Simulation summary

When TiB (Pnma) is measured, the volume is 10.67 Å³/atom (diffraction). We ran DFT-r2SCAN on TiB (Cmcm) (no spin) and found that its average volume per atom is 11 Å^3/atom. Experiment gives MoO3 (Pnma) a volume of 12.68 Å³/atom (293 K, diffraction). We ran r²SCAN+U on beta-MoO$_3$ and found that its average volume per atom is 13 Å^3/atom.